Simulation summary

| formula | space group | case | method | volume [Å³/atom] | experiment |
|---|---|---|---|---|---|
| ordered In0.2Ga0.8P | #160 | - | HSE06 hybrid DFT | 21.4 | - |
| calcium hydride (CaH2) | #136 | - | DFT (PBEsol) | 15.2 | CaH2 (Pnma): volume 12.23 Å³/atom (293 K, diffraction) |
| CrB-type YSi | - | - | DFT-LDA | 20.6 | - |
| intermetallic Sr2Ag2Al | #71 | - | HSE12s | 28.1 | - |
| KMg4SbBi2 | #123 | - | HSE06 hybrid DFT | 31.5 | - |
| Cs3VO2S2 | Imm2 | - | DFT (PBEsol) | 31.9 | - |
| InSbO2 | #194 | - | rev-vdW-DF2 | 16.3 | - |
| intermetallic InSn | #221 | - | r2SCAN meta-GGA | 27.0 | - |
| Al4In2P3As3 | #156 | ε_biax = -1% in the (0001) plane | PET-OMAD-S (machine-learned potential) | 22.9 | - |
| Ga4C3 | R-3m | +1.6% biaxial strain in the (0001) plane | PET-OMat-S (machine-learned potential) | 13.0 | - |
| francium iron fluoride (FrFeF6) | #148 | - | DFT (PBEsol) | 17.7 | - |
| PtMgIn | F-43m | - | DFT (PBEsol) | 20.8 | - |